[r2SCAN+D3(BJ)] demicheleite-(Cl) (BiSCl) in Pnma, at 1.5 GPa: atomic volume = 24.5 Å³ per atom [experiment: BiSCl (Pnma) at ambient pressure: volume 25.79 Å³/atom (diffraction)]
[PBEsol] ZrMoO5 in Pm, monoclinic, -2% biaxial strain parallel to (010): atomic volume = 13.0 Å³ per atom
[LDA] ZnO in P4/mmm, +1.2% biaxial strain in the (001) plane: atomic volume = 13.5 Å³ per atom [experiment: unstrained ZnO (P63mc): volume 11.90 Å³/atom (293 K, diffraction)]
[PBEsol] SiGe in P3m1, trigonal: atomic volume = 21.3 Å³ per atom
[SevenNet-0 (machine-learned potential)] SiCO4 in P2, monoclinic, +4.5% biaxial strain parallel to (001): atomic volume = 10.6 Å³ per atom
[r2SCAN+rVV10] BP in Fmm2: atomic volume = 16.7 Å³ per atom [experiment: BP (F-43m): volume 11.77 Å³/atom (diffraction)]
[vdW-DF] Sn3Ge in P3m1: atomic volume = 35.9 Å³ per atom
[SevenNet-l3i5 (machine-learned potential)] HfTaC2 in P4/mmm, tetragonal: atomic volume = 11.8 Å³ per atom
[PET-OMat-S (machine-learned potential)] RbAu3Se2 in P-3m1, trigonal, +3.6% biaxial strain parallel to (0001): atomic volume = 33.2 Å³ per atom [experiment: unstrained RbAu3Se2 (P-3m1): volume 28.17 Å³/atom (diffraction)]
[PET-OMat-S (machine-learned potential)] Sc2V2GeSi in P4mm, tetragonal: atomic volume = 16.9 Å³ per atom
[PBEsol+D3(BJ)] CsCl-type cesium bromide: atomic volume = 35.9 Å³ per atom
[MACE-MPA-0 (machine-learned potential)] Sr2CoTeO6 in I4/m, tetragonal: atomic volume = 13.2 Å³ per atom
[PET-MAD-S 1.6 (machine-learned potential)] Ag5CuSn2 in Pm, monoclinic, -1.5% axial strain in the [001] direction: atomic volume = 18.0 Å³ per atom
[MACE-MPA-0 (machine-learned potential)] V2Al5 in P4/mbm, tetragonal: atomic volume = 15.8 Å³ per atom
[PBE] Ti2HfMoC4 in P2/m, monoclinic: atomic volume = 10.8 Å³ per atom
[PET-MAD-S 1.6+D3(BJ) (machine-learned potential)] InGaAlN3 in P3m1, trigonal: atomic volume = 12.3 Å³ per atom
[MACE-MPA-0+D3(BJ) (machine-learned potential)] AlInN2 in P3m1, trigonal: atomic volume = 12.9 Å³ per atom
[PBEsol] InGa3N4 in P3m1, trigonal, -0.5% biaxial strain parallel to (0001): atomic volume = 12.3 Å³ per atom
[PET-MAD-S 1.6 (machine-learned potential)] InAl5 in P2/m, monoclinic, +1.2% axial strain in the [001] direction: atomic volume = 17.6 Å³ per atom
[PBEsol] B2 CuPd in Pm-3m, cubic, +1% biaxial strain parallel to (001): atomic volume = 13.1 Å³ per atom [experiment: unstrained CuPd (Pm-3m): volume 13.34 Å³/atom (diffraction)]
[PBE+U] SrMnSi3O9 in P-6c2: atomic volume = 12.9 Å³ per atom
[PET-OMat-S (machine-learned potential)] FeB-type lanthanum monosilicide: atomic volume = 25.6 Å³ per atom [experiment: volume 25.16 Å³/atom (diffraction)]
[PBEsol] Ni15Al4Ge in P4/mmm, tetragonal: atomic volume = 10.9 Å³ per atom
[r2SCAN+rVV10] CdI2-type platinum diselenide (remark: doubtful: it relaxed to a cell whose proportions differ from the given one's by over 8%): atomic volume = 21.3 Å³ per atom [experiment: volume 20.18 Å³/atom (diffraction)]
[MACE-MPA-0 (machine-learned potential)] lead pyrophosphate in P21/c, monoclinic, +1.5% biaxial strain parallel to (001): atomic volume = 17.4 Å³ per atom [experiment: unstrained Pb2P2O7 (P-1): volume 13.86 Å³/atom (diffraction)]
[GFN1-xTB (tight binding)] wurtzite gallium arsenide in P63mc, hexagonal: atomic volume = 24.1 Å³ per atom [experiment: GaAs (F-43m): volume 22.59 Å³/atom (diffraction)]
[optB88-vdW] TaWMo2Se8 in P-6m2, hexagonal: atomic volume = 22.0 Å³ per atom
[PBEsol] TiWNbC2 in R3m, rhombohedral: atomic volume = 11.9 Å³ per atom
[GFN1-xTB (tight binding)] Al5P4As in R3m, rhombohedral: atomic volume = 21.5 Å³ per atom
[r2SCAN] Ni2GeO4 in Fd-3m, +0.75% biaxial strain in the (001) plane: atomic volume = 10.0 Å³ per atom
[PBE] WFe2Al in Fm-3m (remark: not the ground state): atomic volume = 12.6 Å³ per atom
[PBEsol] TaRuIrCo in Pmmm, orthorhombic: atomic volume = 13.6 Å³ per atom